First-principles data

tetragonal Co1 Mn1 Zn2 [I4/mmm, #139], at p = 9 GPa by LDA => volume 11 Å³ per atom
Ba3Al2GeSi [C2/c] by PBEsol => volume 31 Å³ per atom
orthorhombic Re3 Ru1 [Imm2, #44], -2.4% uniaxial strain parallel to [001] by PBEsol => volume 14 Å³ per atom
γ-MnS [P63mc], at 3 GPa by SevenNet-0 (machine-learned potential) (remark: not the ground state) => volume 21 Å³ per atom [experimental value: MnS (F-43m) at ambient pressure: volume 21.95 Å³/atom (diffraction)]
orthorhombic Cd4 S1 Se2 Te1 [Amm2, #38], at p = 4 GPa by PBEsol => volume 27 Å³ per atom
monoclinic Al3 Ca2 Ga1 Te8 [C2, #5] by PBEsol (remark: doubtful: it relaxed to a cell whose proportions differ from the given one's by over 8%) => volume 32 Å³ per atom
Hf3TiO8 [P-4m2] by SevenNet-l3i5 (machine-learned potential) => volume 11 Å³ per atom
monoclinic C2H6O6 [P2_1/c, #14] by optPBE-vdW (remark: doubtful: it relaxed to a cell whose proportions differ from the given one's by over 8%) => volume 9 Å³ per atom [experimental value: volume 8.74 Å³/atom (100 K, diffraction)]
monoclinic Mo1 S6 Se2 Sn3 [C2/m, #12] by PBEsol => volume 23 Å³ per atom
hexagonal Co5 Zr1 [P6/mmm, #191] by PBEsol => volume 12 Å³ per atom
orthorhombic Cs2 P1 Sb1 Zn2 [Pmma, #51] by r2SCAN => volume 32 Å³ per atom
monoclinic Hg2 Se1 Te1 [C2, #5] by SevenNet-l3i5+D3(BJ) (machine-learned potential) => volume 32 Å³ per atom
trigonal C4 Ta1 Ti2 V3 [P-3m1, #164] by PBEsol => volume 11 Å³ per atom
monoclinic Mo1 Nb1 W1 [C2/m, #12], at p = 16 GPa by SevenNet-0 (machine-learned potential) => volume 16 Å³ per atom
hexagonal Ba1 Cu2 Pt3 [P6/mmm, #191], +2.4% uniaxial strain parallel to [0001] by r2SCAN => volume 18 Å³ per atom
YSc2Pd3 [P4/mmm] by r2SCAN => volume 19 Å³ per atom
tetragonal Cd2 Zr1 [I4_1/amd, #141], -1.5% (001) biaxial strain by r2SCAN => volume 21 Å³ per atom
MgZn2O3 [P3m1], -1.2% uniaxial strain along [11-20] by SevenNet-l3i5+D3(BJ) (machine-learned potential) => volume 12 Å³ per atom
tetragonal Ga3 La1 Pt1 [I4mm, #107] by r2SCAN => volume 20 Å³ per atom
monoclinic Mo1 Pt4 Si6 W1 [Pm, #6], -3% (001) biaxial strain by PBEsol => volume 14 Å³ per atom
MgBeZn4S6 [Cm], +2% uniaxial strain along [100] by PBEsol => volume 19 Å³ per atom
triclinic C3H7SbO2 [P-1, #2] by HSE06+D3 => volume 12 Å³ per atom
HgO [P3221], -0.75% biaxial strain in the (10-10) plane by vdW-DF-C09 => volume 15 Å³ per atom [experimental value: unstrained HgO (Imm2): volume 16.13 Å³/atom (diffraction)]
Sn3ZnS4 [R-3m] by HSE06 => volume 22 Å³ per atom